| compound | space group | case | method | remark | result | experimental value |
|---|---|---|---|---|---|---|
| trigonal Ga₃P₂As | P3m1 | (0001)-plane biaxial strain: -1.6% | LDA+SOC | - | harmonic mean of the directional hole effective masses 0.163 m₀ | - |
| rhombohedral Cd₄Rh₂HgSi | R3m | - | optB88-vdW | - | density of states within about 0.2 eV of the Fermi energy 0.410 states/eV per atom | - |
| orthorhombic CoB | Pnma | ε_[100] = -1.2%, uniaxial | GGA-PBEsol | - | volume per atom 7.5 Å³ per atom | unstrained CoB (Pnma): volume 7.86 Å³/atom (diffraction) |
| orthorhombic TiMo | Cmmm | - | EAM (force field) | doubtful: it relaxed to a cell whose proportions differ from the given one's by over 8% | Voigt–Reuss–Hill shear modulus 74.22 GPa; E_VRH 193.9 GPa | - |